DFT results

## Hf$_{5}$TiS$_{6}$ in No. 189
PET-OMAD-S (machine-learned potential) results
shear modulus (Hill average): 103.6 GPa
Young's modulus (Hill average): 253.8 GPa
highest zone-centre vibration of the computed cell: 368.1 cm⁻¹
energy of mixing from TiS and HfS in the P-6m2 structure: 11.03 meV/atom
Poisson's ratio (Hill average): 0.225
longitudinal speed of sound in a polycrystal: 5.510 km/s

## half-Heusler LuPtBi in No. 216
PET-OMAD-S (machine-learned potential) results
shear modulus (Hill average): 44.18 GPa
Young's modulus (Hill average): 115.6 GPa
elastic constant C11: 160.9 GPa
elastic constant C12: 70.27 GPa
elastic constant C44: 43.44 GPa
Poisson's ratio (Hill average): 0.308

## Pb2SnS2Te in P-3m1
PET-OMAD-S (machine-learned potential) results
shear modulus (Hill average): 26.20 GPa
Young's modulus (Hill average): 67.17 GPa
elastic constant C11: 85.09 GPa
elastic constant C12: 28.78 GPa
elastic constant C13: 41.23 GPa
elastic constant C33: 69.36 GPa

## Ti$_{3}$WAl$_{2}$ in No. 164
HSE results
shear modulus (Hill average): 90.65 GPa
Young's modulus (Hill average): 228.4 GPa
elastic constant C11: 306.2 GPa
elastic constant C12: 108.3 GPa
elastic constant C13: 70.62 GPa
elastic constant C33: 315.8 GPa

## HfZn$_{2}$Ge in No. 123
PET-MAD-S 1.6 (machine-learned potential) results
shear modulus (Hill average): 59.76 GPa
Young's modulus (Hill average): 151.7 GPa
elastic constant C11: 211.8 GPa
elastic constant C12: 80.00 GPa
elastic constant C13: 69.96 GPa
elastic constant C33: 143.2 GPa

## Ge3PbC4 in Pm
r²SCAN results
remark: doubtful: the cell is unstable against strain in DFT
shear modulus (Hill average): 27.50 GPa
Young's modulus (Hill average): 72.84 GPa
Poisson's ratio (Hill average): 0.324
longitudinal speed of sound in a polycrystal: 4.053 km/s
transverse speed of sound in a polycrystal: 2.067 km/s
elastic Debye temperature: 278.0 K

## Cs$_{2}$RuZnC$_{6}$N$_{6}$ in No. 225
MACE-MPA-0 (machine-learned potential) results
shear modulus (Hill average): 7.49 GPa
Young's modulus (Hill average): 21.55 GPa
elastic constant C11: 69.82 GPa
elastic constant C12: 53.70 GPa
elastic constant C44: 7.13 GPa
Poisson's ratio (Hill average): 0.439

## EuRhSi in P4/nmm
SevenNet-0 (machine-learned potential) results
shear modulus (Hill average): 28.10 GPa
Young's modulus (Hill average): 74.46 GPa
elastic constant C11: 127.0 GPa
elastic constant C12: 73.79 GPa
elastic constant C13: 49.43 GPa
elastic constant C33: 75.65 GPa

## Zr$_{4}$PdAg$_{3}$ in No. 123
MACE-MPA-0 (machine-learned potential) results
shear modulus (Hill average): 27.93 GPa
Young's modulus (Hill average): 77.02 GPa
elastic constant C11: 122.1 GPa
elastic constant C12: 89.77 GPa
elastic constant C13: 98.97 GPa
elastic constant C33: 141.2 GPa

## ZrTa$_{2}$W in No. 123
PET-OMat-S (machine-learned potential) results
shear modulus (Hill average): 40.98 GPa
Young's modulus (Hill average): 112.8 GPa
elastic constant C11: 248.8 GPa
elastic constant C12: 126.3 GPa
elastic constant C13: 106.8 GPa
elastic constant C33: 199.7 GPa

## BaRhZn2 in R-3m
MACE-MPA-0 (machine-learned potential) results
shear modulus (Hill average): 17.40 GPa
Young's modulus (Hill average): 46.55 GPa
elastic constant C11: 110.8 GPa
elastic constant C12: 44.63 GPa
elastic constant C13: 18.35 GPa
elastic constant C33: 68.07 GPa

## Sc4S7O in Cm
SevenNet-0 (machine-learned potential) results
remark: doubtful: it relaxed to a cell whose proportions differ from the given one's by over 8%
shear modulus (Hill average): 19.49 GPa
Young's modulus (Hill average): 53.58 GPa
highest zone-centre vibration of the computed cell: 545.3 cm⁻¹
energy of mixing from ScO2 and ScS2 in the C2/m structure: 70.17 meV/atom
Poisson's ratio (Hill average): 0.374
longitudinal speed of sound in a polycrystal: 5.619 km/s

## Mg2ScNbO6 in C2/m
MACE-MPA-0 (machine-learned potential) results
shear modulus (Hill average): 86.67 GPa
Young's modulus (Hill average): 221.9 GPa
Poisson's ratio (Hill average): 0.280
longitudinal speed of sound in a polycrystal: 8.378 km/s
transverse speed of sound in a polycrystal: 4.631 km/s
elastic Debye temperature: 678.5 K

## BeZn$_{2}$S$_{2}$Se in No. 119
PET-OMAD-S+D3(BJ) (machine-learned potential) results
shear modulus (Hill average): 36.99 GPa
Young's modulus (Hill average): 96.40 GPa
elastic constant C11: 140.8 GPa
elastic constant C12: 37.24 GPa
elastic constant C13: 65.56 GPa
elastic constant C33: 116.5 GPa

## LiYAuTl in No. 216
GGA-PBEsol results
shear modulus (Hill average): 38.91 GPa
Young's modulus (Hill average): 100.4 GPa
elastic constant C11: 107.8 GPa
elastic constant C12: 65.79 GPa
elastic constant C44: 58.72 GPa
Poisson's ratio (Hill average): 0.290

## Fr$_{2}$KBiH$_{2}$F$_{4}$ in No. 139
PET-MAD-S 1.6 (machine-learned potential) results
shear modulus (Hill average): 13.66 GPa
Young's modulus (Hill average): 34.85 GPa
elastic constant C11: 50.49 GPa
elastic constant C12: 30.09 GPa
elastic constant C13: 3.44 GPa
elastic constant C33: 59.31 GPa

## BaCaAg$_{2}$As$_{2}$ in No. 164
GGA-PBEsol results
shear modulus (Hill average): 33.43 GPa
Young's modulus (Hill average): 83.77 GPa
elastic constant C11: 131.7 GPa
elastic constant C12: 47.78 GPa
elastic constant C13: 31.07 GPa
elastic constant C33: 64.09 GPa

## Li$_{2}$ZnSc$_{2}$Se$_{4}$S in No. 8
PET-OMat-S+D3(BJ) (machine-learned potential) results
shear modulus (Hill average): 8.42 GPa
Young's modulus (Hill average): 23.61 GPa
highest zone-centre vibration of the computed cell: 387.0 cm⁻¹
Poisson's ratio (Hill average): 0.403
longitudinal speed of sound in a polycrystal: 3.809 km/s
transverse speed of sound in a polycrystal: 1.536 km/s

## copper indium diselenide (CuInSe$_{2}$) in No. 160
PET-OMAD-S (machine-learned potential) results
shear modulus (Hill average): 19.10 GPa
Young's modulus (Hill average): 51.43 GPa
elastic constant C11: 93.66 GPa
elastic constant C12: 47.33 GPa
elastic constant C13: 31.46 GPa
elastic constant C33: 95.34 GPa
experiment: CuInSe2 (I-42d): shear modulus = 21.81 GPa (polycrystal, 295 K, from pulse-echo speeds of sound); CuInSe2 (chalcopyrite, I-42d): Young's modulus = 68.8 GPa (ultrasound)

## Ta$_{4}$W$_{3}$ in No. 139
MACE-MPA-0 (machine-learned potential) results
shear modulus (Hill average): 88.03 GPa
Young's modulus (Hill average): 238.9 GPa
elastic constant C11: 439.5 GPa
elastic constant C12: 197.8 GPa
elastic constant C13: 198.9 GPa
elastic constant C33: 437.1 GPa

## Sr$_{2}$Hf$_{3}$S$_{8}$ in No. 12
PET-MAD-S 1.6 (machine-learned potential) results
shear modulus (Hill average): 18.87 GPa
Young's modulus (Hill average): 50.86 GPa
Poisson's ratio (Hill average): 0.348
longitudinal speed of sound in a polycrystal: 4.083 km/s
transverse speed of sound in a polycrystal: 1.972 km/s
elastic Debye temperature: 224.3 K

## MnCoNi$_{3}$ in No. 8
MEAM (force field) results
shear modulus (Hill average): 76.02 GPa
Young's modulus (Hill average): 200.6 GPa
highest zone-centre vibration of the computed cell: 289.2 cm⁻¹
energy of mixing from MnNi4 and MnCo4 in the I4/m structure: -3.249 meV/atom
Poisson's ratio (Hill average): 0.320
longitudinal speed of sound in a polycrystal: 5.781 km/s

## TeAsBr in No. 156
PET-MAD-S 1.6+D3(BJ) (machine-learned potential) results
shear modulus (Hill average): 15.61 GPa
Young's modulus (Hill average): 38.44 GPa
elastic constant C11: 63.37 GPa
elastic constant C12: 16.47 GPa
elastic constant C13: 11.18 GPa
elastic constant C33: 28.05 GPa

## Mg$_{2}$HgSn in No. 225
GGA-PBEsol results
shear modulus (Hill average): 20.06 GPa
Young's modulus (Hill average): 53.14 GPa
elastic constant C11: 84.94 GPa
elastic constant C12: 33.28 GPa
elastic constant C44: 16.92 GPa
Poisson's ratio (Hill average): 0.325